Simulation summary

| compound | space group | case | expt. | method | remark | result |
|---|---|---|---|---|---|---|
| TaPtSe3Te | No. 8 | - | - | HSE06+D3(BJ) | - | cell volume per atom 21.6 Å3/atom |
| ordered GaAs0.8Sb0.2 | No. 119 | - | - | HSE06 | - | cell volume per atom 24.1 Å3/atom |
| PbTi2SnO6 | Amm2 | +2.4% biaxial strain in the (001) plane | - | SevenNet-0 (machine-learned potential) | - | strain energy 6.868 meV per atom; mean in-plane normal stress in the tension-positive convention 3.270 GPa |
| cubic barium zirconate | No. 221 | - | volume = 14.73 Å³/atom (diffraction) | HSE06 | - | cell volume per atom 14.7 Å3/atom |
| CsLiZnO2 | No. 119 | - | - | r2SCAN | without LO-TO splitting | highest optical phonon frequency at Γ 501 cm^-1 |
| LaGa3Al4 | P4/mmm | - | - | PBEsol | without LO-TO splitting | highest optical phonon frequency at Γ 335 cm^-1 |
| ordered PdIn0.5Al0.5 | No. 123 | - | - | HISS | - | lowest zone-center optical phonon frequency (negative if imaginary) 88.38 cm^-1 |
| calcium titanate-type magnesium aluminate | - | - | MgAl2O4 (spinel, Fd-3m): formation enthalpy = -2300.3 kJ/mol (298 K, internally consistent dataset, optimised value) | MACE-MPA-0+D3(BJ) (machine-learned potential) | - | E_f -3.13 eV per atom |